DFT results

Task: estimate the r2SCAN meta-GGA result for Hf1 Se4 Ti1 in R-3m (at 6 GPa).
Answer: unit-cell parameter a 4.835 angstrom, length of lattice vector c 17.32 angstrom, crystallographic density Dx 7.701 g cm⁻³, mean nearest-neighbour distance 2.574 angstrom and avg. NN distance at the Ti site (8 neighbors) 2.728 angstrom

Task: estimate the DFT (PBE) result for Ge3 Si1 in P3m1 (-3% biaxial strain in the (0001) plane).
Answer: unit-cell parameter a 3.884 angstrom, length of lattice vector c 13.26 angstrom, crystallographic density Dx 4.716 g cm⁻³, mean nearest-neighbour distance 2.402 angstrom, minimum distance from Ge to its nearest neighbors 2.391 angstrom and maximum first-shell Ge–neighbour separation r_max 2.485 angstrom

When unstrained AlN (Fm-3m) is measured, a = 4.045 Å (powder). When unstrained AlN (wurtzite, P63mc) is measured, the density is 3.26 g/cm³ (300 K).
Task: estimate the DFT (PBEsol) result for B1 aluminium nitride (-2% biaxial strain in the (111) plane).
Answer: unit-cell parameter a 3.996 angstrom, crystallographic density Dx 4.269 g cm⁻³, mean nearest-neighbour distance 1.998 angstrom, minimum distance from Al to its nearest neighbors 1.998 angstrom, maximum first-shell Al–neighbour separation r_max 1.998 angstrom and strain along the (111) plane normal 0.335 %

Q: What does r2SCAN meta-GGA give for Ag1 Cu4 in C2/m (+2% biaxial strain in the (100) plane)?
A: The unit-cell parameter a is 9.056 angstrom, the lattice parameter b is 2.734 angstrom, the length of lattice vector c is 6.577 angstrom, the crystallographic density Dx is 9.413 g cm⁻³, the mean nearest-neighbour distance is 2.517 angstrom and the minimum distance from Ag to its nearest neighbors is 2.667 angstrom.